DFT results

compound & space group & case & functional & remark & mean atomic volume [Å3/atom] & experimental value \\
\hline
C18H12As4 & P-1 & - & r2SCAN+D3(BJ) & - & 13.1 & - \\
Ba2AuCuAs2 & P-6m2 & at 6 GPa & SevenNet-l3i5 (machine-learned potential) & - & 24.6 & - \\
fergusonite LaNbO4 & C2/c & - & GGA-PBEsol & doubtful: the cell's symmetry or starting geometry may have kept it from a lower structure & 13.8 & volume 13.95 Å³/atom (diffraction) \\
SnSeO & P3_1 & -0.5% biaxial strain in the (0001) plane & MACE-MPA-0+D3(BJ) (machine-learned potential) & - & 24.4 & - \\
TiCu2Ga5 & I4/mmm & +0.5% biaxial strain in the (001) plane & r²SCAN & - & 14.4 & - \\
SiSn & I-4 & +1.6% biaxial strain in the (001) plane & GGA-PBEsol & - & 27.1 & - \\
MgZnSSe & R3m & +2% biaxial strain in the (10-10) plane & AM05 & - & 23.4 & - \\
Cu3AgPb2Te6 & P1 & +1.5% uniaxial strain along [001] & SevenNet-0 (machine-learned potential) & - & 32.2 & - \\